DFT results

formula & symmetry & case & measured & functional & remark & result \\
\hline
NaLaMgTeO₆ & P2₁ & - & - & GGA-PBEsol & - & net magnetization 0.00 Bohr magnetons per atom \\
orthorhombic indium molybdate & - & - & - & r²SCAN & - & calculated density 3.74 g cm⁻³; energy relative to the most stable decomposition products -38 meV atom⁻¹; atomization energy per atom 5.32 eV per atom \\
Cs2La4Th2Ge5Se7 & P1 & - & - & r²SCAN & - & calculated density 5.62 g cm⁻³; atomization energy per atom 4.79 eV per atom \\
neodymium tritelluride (NdTe₃) & P2₁/m & - & NdTe3 (Ama2): volume 30.64 Å³/atom (diffraction) & r²SCAN+D4 & - & mean atomic volume 34.9 Å^3/atom \\
Hf₃Sn₂B₃ & P6̄m2 & - & - & r²SCAN & - & mean atomic volume 15.3 Å^3/atom \\
Cu₂NiReTe₄ & Fmm2 & - & - & r²SCAN+rVV10 & - & formation energy from the elements 0.09 eV per atom \\
Lu5Si4 & Pnma & - & Lu5Si4 (phase not stated): density 8.658 g/cm³ (X-ray) & r²SCAN & - & calculated density 8.63 g cm⁻³; energy relative to the most stable decomposition products 27 meV atom⁻¹; atomization energy per atom 5.26 eV per atom; density of states at the Fermi energy 0.76 per eV per atom \\
La₃Cu₃Sb₄(110) surface & I4̄3d & - & - & r²SCAN & - & adsorption energy of intact NH₃ (r²SCAN) -1.02 eV \\
Hf₄NbC₄N & Cm & dilute-limit Zn incorporation & - & r²SCAN & - & solution energy of Zn on the Nb site 2.64 eV; solution energy of Zn on the Nb site at saturation 2.64 eV; ΔV per Zn-for-Nb substitution 1.7 Å³ \\
SrCa₃CdO₅ & Cm & - & - & HSE & - & computed bandgap energy 4.32 eV \\
BiPt₂P₇F₂₄ & R3m & - & - & HSE06+D3 & - & net magnetization 0.00 Bohr magnetons per atom \\
Mn₂Ru₃Si(011) surface & Immm & - & - & r²SCAN & - & E_surf 2.89 J/m² \\
K2BiPaO6 & P4/mmm & neutral O vacancy & - & r²SCAN & unsure & ΔM_tot per vacancy 0.00 μB \\
CsRh₁₀Al₈Te₂ & P4/mmm & - & - & r²SCAN & - & mean atomic volume 16.8 Å^3/atom \\
KGd₃MgHfO₈ & P4̄2₁m & - & - & r²SCAN & the magnetic order is undecided & maximum atomic magnetic moment μ_max 6.82 μB; magnetic polarization J 0.00 T; ferromagnetic stabilization energy relative to the lowest competing magnetic order -2 meV per magnetic atom \\
TlLaSe₂ & P6₃/mmc & - & - & HSE & - & computed lowest direct bandgap 2.91 eV; computed band gap with SOC 2.20 eV \\
La₄Pd₂ThTe₈ & I4̄ & - & - & r²SCAN+rVV10 & - & K_0 55 GPa \\
K₆FeW₂O₁₂ & C2/m & - & - & r²SCANh & - & mean atomic volume 17.6 Å^3/atom \\
(NH₄)₆Tl₃Mg₈RuF₂₇(100) surface & P1 & - & - & r²SCAN & perhaps lowered by a distortion & E_surf 0.74 J/m² \\
Dy₄Mg₇Ge₆(112̄) surface & C2/m & - & - & r²SCAN & - & E_surf 1.00 J/m² \\
HgPt₄Te₃ & P6₃/mmc & - & - & r²SCAN & - & calculated density 11.68 g cm⁻³; atomization energy per atom 4.00 eV per atom; density of states at the Fermi energy 0.28 per eV per atom \\
Ta₂NbS₆(201̄) surface & C2/m & - & - & rev-vdW-DF2 & - & E_surf 0.19 J/m² \\
cubic pyrochlore silver antimonate & - & - & - & r²SCAN & - & calculated density 6.81 g cm⁻³; energy relative to the most stable decomposition products -55 meV atom⁻¹ \\
Na₇TlCl₈ & Fm3̄m & - & - & HSE & - & computed bandgap energy 4.99 eV \\